Simulation summary

AsP in P-3m1
functional: rVV10
V/N: 23.9 Å³ per atom

InAlTe3 in Cmc21
functional: SevenNet-l3i5+D3(BJ) (machine-learned potential)
V/N: 31.6 Å³ per atom

tetragonal HfTiAu2 in P4mm, ε_biax = -2.25% in the (001) plane
functional: PBEsol
V/N: 17.3 Å³ per atom

monoclinic Ca4LaB3O10 in Cm, at 7.5 gigapascals
functional: PBEsol
V/N: 11.9 Å³ per atom
experimental value: Ca4LaB3O10 (Cm) at ambient pressure: volume 13.01 Å³/atom (diffraction)

Sc2CaSnO6 in R3
functional: r2SCAN
V/N: 12.4 Å³ per atom

half-Heusler CuMgBi in F-43m
functional: optB88-vdW
V/N: 22.1 Å³ per atom

monoclinic NiCu2Ag2 in Cm
functional: WC
V/N: 13.4 Å³ per atom

tetragonal LaAgO in P4/nmm
functional: PBEsol
V/N: 20.6 Å³ per atom

monoclinic La2InSbTe6 in Cm
functional: HSE06+D3(BJ)
V/N: 34.4 Å³ per atom

SiC in Imm2
functional: PET-OMat-S+D3(BJ) (machine-learned potential)
V/N: 11.2 Å³ per atom
experimental value: SiC (51-layer polytype, R3m): volume 10.34 Å³/atom (diffraction)

Pd2B in I4/mcm
functional: LDA
V/N: 11.3 Å³ per atom
experimental value: Pd2B (Pnnm): volume 12.47 Å³/atom (diffraction)

orthorhombic ZrRu3O8 in Immm
functional: GFN1-xTB (tight binding)
V/N: 10.8 Å³ per atom